Simulation summary

Q: What does DFT (r2SCAN) give for H in an interstitial position (H_i) in CoNi3Si8 in #221?
A: The change of the cell's net moment with one H atom added is 0.00 μB.

Task: estimate the DFT (r2SCAN) result for CsPd4Se2Cl4 in I-4m2.
Answer: net magnetic moment 0.0 μB per atom

Task: estimate the r²SCAN+rVV10 result for copper(I) tetrabromoaluminate in #33.
Answer: bulk modulus 16 GPa

Task: estimate the hybrid DFT (HSE06) result for MgAl4GeN6 in #31.
Answer: calculated band gap 5.0 eV

Q: What does DFT-PBEsol give for MoPt3 in #12 (elements: metals)?
A: The energy of the cheapest swap of two unlike atoms is 0.15 eV.

Task: estimate the DFT (r2SCAN) result for delafossite copper tantalum nitride.
Answer: shear modulus 67.1 GPa and Young's modulus 183 GPa

Task: estimate the r²SCAN+rVV10 result for Cs2Sr3Ti4O11F2 in #42.
Answer: energy above competing phases 17 meV/atom

Q: What does DFT (r2SCAN) give for Hf6W3Mo2Re6Zn in #5?
A: The mean energy of a set of vacancies is 3.46 eV.

Task: estimate the hybrid DFT (HSE06) result for BiSbF7 in #1.
Answer: formation energy -2.4 eV per atom

Measurements on CaO (lime, Fm-3m) find a formation enthalpy of -635.09 kJ/mol (298 K, calorimetry).
Task: estimate the DFT (r2SCAN) result for CaO in Fm-3m.
Answer: formation energy -3.1 eV per atom

Experimentally, PbO2 (P42/mnm) has a density of 9640 kg/m³ (298 K). Experimentally, PbO2 (β, P42/mnm) has an optical gap of 1.7 eV.
Q: What does hybrid DFT (HSE06) give for lead dioxide in #87?
A: The calculated least direct gap is 1.62 eV, the calculated band gap with spin-orbit coupling is 1.49 eV, the density is 7.61 g/cm³ and the energy above competing phases is 68 meV/atom.

Task: estimate the r²SCAN+U result for Ba6Mn5Cr2O3(PO4)(P2O7)5 in #1.
Answer: density 4.17 g/cm³

Q: What does RPA, on RPBE's structures give for the (001) surface of Ti4WN5 in I4/m (sites: 2)?
A: The adsorption energy of CO in the RPA is -1.26 eV.

Q: What does hybrid DFT (HSE06) give for LiGeSi3As4 in C2/m?
A: The calculated least direct gap is 1.51 eV.

Q: What does DFT (r2SCAN) give for Rh2InSn2Sb in #42?
A: The density is 9.53 g/cm³, the energy above competing phases is 98 meV/atom, the cohesive energy is 4.10 eV/atom and the states at Fermi level is 0.38 per eV per atom.

Q: What does DFT (r2SCAN) give for PdPt2Au2 in #12?
A: The density is 18.40 g/cm³, the energy above competing phases is 41 meV/atom, the cohesive energy is 4.46 eV/atom and the states at Fermi level is 0.94 per eV per atom.

Q: What does r²SCAN+rVV10 give for LiMgGeO2(BO3) in #55?
A: The bulk modulus is 158 GPa.

Task: estimate the DFT (r2SCAN) result for Ge5TeSe4 in Cm.
Answer: formation energy -0.1 eV per atom

Q: What does r²SCAN+rVV10 give for CsHf8N10 in #160?
A: The bulk modulus is 127 GPa.

Task: estimate the DD-r²SCANH with spin-orbit coupling result for CaAl2As2 in #194.
Answer: calculated band gap 1.0 eV

Task: estimate the hybrid DFT (HSE06) result for MgHf2O5 in #63.
Answer: calculated least direct gap 6.45 eV

Task: estimate the DFT (r2SCAN) result for pyrite iridium oxide(100).
Answer: surface energy 2.1 J/m²

Experiment gives As2S3 (amorphous) an optical gap of 2.32 eV (300 K, liquid quenched).
Q: What does hybrid DFT (HSE06) give for As2S3 in Pmn21?
A: The calculated band gap is 2.9 eV.

Task: estimate the DFT (r2SCAN) result for Na3PtO4 in P2/c.
Answer: density 5.86 g/cm³, energy above competing phases 8 meV/atom and cohesive energy 3.83 eV/atom

Task: estimate the DFT (r2SCAN) result for TaAlB4 in #191.
Answer: volume 9 Å³ per atom

Q: What does DFT (r2SCAN) give for the (211) surface of SnGe4Si3 in P-43m?
A: The surface energy is 1.1 J/m².

Task: estimate the r²SCAN+rVV10 result for In3BiTe in #11.
Answer: volume 32 Å³ per atom

Q: What does DFT (r2SCAN) give for NaInGeO4 in #62?
A: The net magnetic moment is 0.0 μB per atom.

Experimentally, CaMgSi2O6 (C2/c) has a bulk modulus of 114 GPa (diopside, 300 K).
Task: estimate the DFT (r2SCAN) result for diopside (CaMgSi2O6) in C2/c.
Answer: bulk modulus 116 GPa

Q: What does r²SCAN+U give for CsTlW2O8 in P-3?
A: The density is 5.75 g/cm³ and the energy above competing phases is 71 meV/atom.

Q: What does DFT (r2SCAN) give for strontium hexafluorogermanate in #2 (spin polarization neglected)?
A: The formation energy is -3.3 eV per atom.

As measured, BaMn2Sb2 (I4/mmm) has an ordered moment of 3.83 μB (tetragonal ThCr2Si2-type, single crystal, for Mn, 6 K, single-crystal neutron diffraction).
Task: estimate the r²SCAN+rVV10 result for BaMn2Sb2 in #139.
Answer: largest atomic moment 4.13 μB, magnetisation 0.00 T and lead of parallel spins over the best other order -308 meV per magnetic atom